compound  space group  system  method  remark  mean atomic volume [Å³/atom]  expt.
Hg4Te3S  Cmmm, no. 65  -  PET-MAD-S 1.6 (machine-learned potential)  -  27.6  -
hafnium zirconium nitride Hf3Zr5N8  P-6m2, no. 187  -  LDA  -  11.4  -
scandium indium gallium oxide ScIn2GaO6  R3, no. 146  -  MACE-MPA-0 (machine-learned potential)  -  12.0  -
Cd4SSeTe2  Pm, no. 6  1 GPa  Stillinger-Weber (force field)  -  29.3  -
SnGeSi12  R3m  +1.5% biaxial strain in the (0001) plane  r2SCAN  -  21.8  -
AuGaGeTe4  Aem2, no. 39  -  PBE  -  32.1  -
ruthenium cobalt nickel silicide RuCo2NiSi8  P4/mmm, no. 123  6 GPa  GFN1-xTB (tight binding)  -  14.1  -
Ti7CN6  R-3m, no. 166  +2.4% strain applied along the [0001] axis  r2SCAN  -  9.7  -
Nb (niobium)  Im-3m, no. 229  -  AM05  -  17.5  volume 18.07 Å³/atom (diffraction)
L12 ZrIr3  -  -  PBE  -  15.7  volume 15.29 Å³/atom (diffraction)
Au-Li compound AuLi  P63/mmc, no. 194  -  PBEsol  doubtful  18.0  -
Zn3STe2  Cm, no. 8  -  PET-OMat-S (machine-learned potential)  -  26.2  -
zinc tin selenide ZnSnSe2  P4mm, no. 99  -  LDA  -  23.9  -
scandium lutetium aluminum oxide ScLuAl2O6  Pmma, no. 51  -  PBE  -  9.9  -
L12 AlFe3  -  -  MACE-MPA-0 (machine-learned potential)  -  11.8  -
HfZrO4 (HZO)  P21212, no. 18  -  r2SCAN  -  12.3  -
scandium indium oxide ScIn3O6  Cm, no. 8  -  r2SCAN  -  13.0  -
cesium thallium nickel fluoride Cs2TlNiF6  Fm-3m, no. 225  -  PBE  -  18.9  -
B2 FeCo  Pm-3m, no. 221  -  r2SCAN  -  11.5  volume 11.66 Å³/atom (diffraction)
zinc indium gallium oxide Zn3InGaO6  R3m, no. 160  6 GPa  PBEsol  -  11.4  -
lutetium yttrium tantalum oxide LuYTa2O8  P2, no. 3  -  MACE-MPA-0 (machine-learned potential)  -  12.6  -
Fe-Co compound FeCo7  P4/mmm, no. 123  -  PBE  -  11.1  -
lead zinc sulfide PbZnS2  P3m1, no. 156  -  PBEsol  -  25.4  -
aluminum selenide Al6Se7  P21/m, no. 11  under biaxial strain of -1% in the (100) plane  PBE  -  21.4  -